Computed values

spinel ZnGa2O4 (Fd-3m) | r2SCAN | r2SCAN phonon thermal conductivity in the a direction at 300 K from Boltzmann transport theory: 23.68 W/m-K | κ$_{ph}$(300 K) parallel to b from the Peierls–Boltzmann equation at the r²SCAN level: 23.68 W/m-K | c-axis κ$_{lat}$ at 300 K from first-principles Boltzmann transport (r²SCAN): 23.68 W/m-K | MFP below which phonons contribute 50% of κ$_{lat}$ at 300 K (r²SCAN, BTE): 182.7 nm | direction-averaged phonon thermal conductivity of the isotopically pure crystal at 300 K from the Boltzmann transport equation with r2SCAN: 24.06 W/m-K | τ$_{4ph}$⁻¹/τ$_{tot}$⁻¹ for heat-carrying modes (r2SCAN-BTE, T = 300 K): 4.6 %; vs measured: thermal conductivity 22.9 W/(m K) (single crystal, 295 K, 2-omega method), thermal conductivity 22.13 W/(m K) (spinel, single crystal, 298 K)
Mg$_{2}$ZnBN$_{3}$ (P6$_{3}$/mmc) | r2SCAN | r2SCAN phonon thermal conductivity in the a direction at 300 K from Boltzmann transport theory: 38.31 W/m-K | κ$_{ph}$(300 K) parallel to b from the Peierls–Boltzmann equation at the r²SCAN level: 38.31 W/m-K | c-axis κ$_{lat}$ at 300 K from first-principles Boltzmann transport (r²SCAN): 16.61 W/m-K | MFP below which phonons contribute 50% of κ$_{lat}$ at 300 K (r²SCAN, BTE): 43.7 nm | direction-averaged phonon thermal conductivity of the isotopically pure crystal at 300 K from the Boltzmann transport equation with r2SCAN: 33.88 W/m-K | τ$_{4ph}$⁻¹/τ$_{tot}$⁻¹ for heat-carrying modes (r2SCAN-BTE, T = 300 K): 9.0 %